DFT results

ScHfGa6 (space group P4/mmm)
functional: GGA-PBEsol
lowest optical phonon at the zone centre (negative if imaginary): 87.39 cm⁻¹
resistivity from phonons at 300 K (in the basal plane): 12.38 μΩ cm
resistivity from phonons at 300 K (along c): 11.45 μΩ cm
electron-phonon coupling constant λ: 0.374
electrons' mean free path at 300 K: 11.36 nm

Ca3Zn2Ga (space group P4/mmm)
functional: HISS
bulk modulus: 34 GPa

LaGaF6 (space group Fm-3m)
functional: BLYP
volume: 19.8 Å³ per atom

Ti6ReMoNi4 (space group I4/mmm)
functional: GGA-PBEsol
density of states within about 0.4 eV of the Fermi level: 1.032 states/eV per atom
highest zone-centre vibration of the computed cell: 306.8 cm⁻¹

CaAl2Te2Se2 (space group Pnc2), at the lattice parameters of SrAl2Te2Se2
functional: GGA-PBEsol
remark: without LO-TO splitting
highest zone-center phonon frequency: 398 cm⁻¹

LuBrI2 (space group P2_1/m), +0.75% (010) biaxial strain
functional: LDA
calculated band gap: 2.31 eV

AgMn2InTe4 (space group I-42m), +0.75% biaxial strain in the (001) plane
functional: HSE
lowest optical phonon at the zone centre (negative if imaginary): 39.85 cm⁻¹

cubic antiperovskite Ca3NBi, under an applied pressure of 2 GPa
functional: PET-OMAD-S (machine-learned potential)
volume: 22.0 Å³ per atom
measured: Ca3NBi (Pm-3m) at ambient pressure: volume 23.36 Å³/atom (diffraction)

GaAl4N5 (space group I4/m), +0.5% uniaxial strain along [001]
functional: G0W0+BSE
refractive index at 589 nm with excitons: 2.331

HgZn4Te3S2 (space group P1)
functional: Stillinger-Weber (force field)
bulk modulus: 73 GPa

N4IBr3Cl4 (space group P-1)
functional: HSE06+D3(BJ)
bulk modulus: 6 GPa

FePdPt2 (space group P4/mmm), under uniaxial strain of +1.5% in the [110] direction, other dimensions fixed
functional: HSE
remark: without LO-TO splitting
highest zone-center phonon frequency: 215 cm⁻¹

HfTa3P4 (space group Pm-3m)
functional: PET-OMAD-S (machine-learned potential)
shear modulus (Hill average): 63.02 GPa
Young's modulus (Hill average): 169.8 GPa
elastic constant C11: 392.2 GPa
elastic constant C12: 82.18 GPa
elastic constant C44: 30.92 GPa
Poisson's ratio (Hill average): 0.347

Al5NAs4 (space group Imm2)
functional: PET-OMat-S (machine-learned potential)
shear modulus (Hill average): 42.18 GPa
Young's modulus (Hill average): 106.8 GPa
Poisson's ratio (Hill average): 0.266
longitudinal speed of sound in a polycrystal: 5.992 km/s
transverse speed of sound in a polycrystal: 3.386 km/s
elastic Debye temperature: 411.4 K

V3Zn6Al2Ga (space group C2/m), at 6 GPa
functional: r²SCAN
calculated band gap: 0.00 eV

ordered ZnSe0.25Te0.75 (space group R3m)
functional: PET-OMat-S (machine-learned potential)
bulk modulus: 44 GPa

Hg4CdSe2Te3 (space group Imm2)
functional: SOGGA
shear modulus (Hill average): 13.91 GPa
Young's modulus (Hill average): 37.97 GPa
Poisson's ratio (Hill average): 0.365
longitudinal speed of sound in a polycrystal: 2.934 km/s
transverse speed of sound in a polycrystal: 1.351 km/s
elastic Debye temperature: 143.2 K

Sc3CuO6 (space group P-1), -1.5% (010) biaxial strain
functional: r²SCAN
longest distance from Sc to its first shell of neighbours: 2.289 Å
strain normal to the (010) plane: 0.808 %

Ti2MoAu (space group P4/mmm)
functional: AM05
volume: 15.8 Å³ per atom

Sc6CuAuIn4 (space group I4/mmm), -1.5% (001) biaxial strain
functional: r²SCAN
volume: 20.8 Å³ per atom

Ti2NbAl3 (space group Cmmm)
functional: PET-OMAD-S (machine-learned potential)
formation energy: -0.38 eV per atom

orthorhombic MgSiN2 (space group Pna21), +1.6% biaxial strain in the (001) plane
functional: GGA-PBEsol
calculated smallest direct gap: 4.196 eV
measured: MgSiN2 (Pna21): smallest direct gap 6.35 eV (film, optical transmittance)

Sc3Pd2Cu (space group P4/mmm)
functional: r²SCAN
density of states within about 0.2 eV of the Fermi level: 0.621 states/eV per atom

Ba3Sr3O2S4 (space group Cm)
functional: SevenNet-0 (machine-learned potential)
highest zone-centre vibration of the computed cell: 300.5 cm⁻¹
energy of mixing from Ba3OS2 and Sr3OS2 in the P-3m1 structure: 17.18 meV/atom

MgAgZn2Se4 (space group I-42m)
functional: GGA-PBEsol
lowest optical phonon at the zone centre (negative if imaginary): 51.40 cm⁻¹

Ti3ZnAl2 (space group P4/mmm)
functional: MACE-MPA-0 (machine-learned potential)
lowest optical phonon at the zone centre (negative if imaginary): 120.3 cm⁻¹

H2P2ZrO6 (space group P-3m1)
functional: HSE06+D3
remark: without LO-TO splitting
highest zone-center phonon frequency: 2569 cm⁻¹

Na2TaBiO6 (space group R3), (0001)-plane biaxial strain: +1.6%, cell clamped out of plane
functional: GGA-PBEsol
energy relative to the unstrained cell: 5.866 meV/atom
mean in-plane stress, positive in tension: 4.533 GPa

EuMn2Bi2 (space group P-3m1)
functional: GGA-PBEsol
remark: not the ground state
net magnetic moment: 3.10 μB per atom

SrCO3 (space group R3m)
functional: GGA-PBEsol
calculated smallest direct gap: 4.597 eV

VNO (space group P2_1/c)
functional: MS0
remark: doubtful: it includes the strain energy of another functional's geometry
formation energy: -1.41 eV per atom

PtNbSe4 (space group P2/m)
functional: HSE06+D3(BJ)
volume: 20.7 Å³ per atom